DFT results

With r2SCAN+rVV10, we obtain for orthorhombic AgHg2BS4 (Pmn2_1, No. 31) a shear modulus G of 20 GPa and an elastic modulus (E) of 56 GPa. Calculations on monoclinic Cs2GeSe3 (C2/m, No. 12) with phonons at Γ and the response to a field (r2SCAN+rVV10) yield an εs (AMSET input) of 7.4 and an effective polar-mode energy Epo of 12 meV. With r2SCANh, we obtain for monoclinic perovskite BiScO3 an ion-clamped dielectric constant of 4.96, a frequency of the softest optical mode at the Brillouin-zone center of 54 cm-1 and a wavenumber of the highest vibrational mode at the Brillouin zone center with TO–LO splitting of 672 cm-1. Calculations on GeAs4O12 (Pbcn) with r²SCAN yield a K0 of 65 GPa. Calculations on KAuO2 (Pmmm) with r2SCAN+rVV10 yield a mean atomic volume of 15.4 Å^3/atom. As measured, it has a volume of 15.75 Å³/atom (diffraction). Calculations on cubic Pr2Ti2O7 (Fd-3m, No. 227) with r²SCAN yield a K0 of 195 GPa. Calculations on the (211) surface of Zr3Hg (Pm-3n) with r²SCAN yield a work function Φ of 3.65 eV. Calculations on pseudobrookite Sc2TiO5 with HSE yield a magnetic moment of 0.00 Bohr magnetons per atom. With HSE, we obtain for cubic Mg3ZnO4 (Pm-3m, No. 221) a calculated E_gap of 4.23 eV. With Boltzmann equation in the hybrid HSE06, we obtain for rhombohedral Sc2Te3 (R-3c, No. 167) (temperature: 300) a mean phonon thermal conductivity at 300 K from Boltzmann transport with the HSE06 hybrid functional of 3.87 W m-1 K-1, a lattice thermal conductivity along the least conductive direction at 300 K (BTE, HSE06) of 3.19 W m-1 K-1, an anisotropy factor κ_lat(max)/κ_lat(min) at T = 300 K from the BTE with the HSE06 hybrid functional of 1.65, a mode-averaged phonon linewidth normalized by frequency at 300 K with the HSE06 hybrid functional of 1.8 % and a proportion of lattice thermal conductivity due to interband phonon tunnelling at 300 K (Boltzmann transport, HSE06) of 4.54 %. Calculations on orthorhombic Y5SbSe4 (Immm, No. 71) with r²SCAN yield a magnetic moment of 0.00 Bohr magnetons per atom. With r²SCAN, we obtain for triclinic Na7Ti13O26 (P-1, No. 2) a shear modulus G of 58 GPa and an elastic modulus (E) of 144 GPa.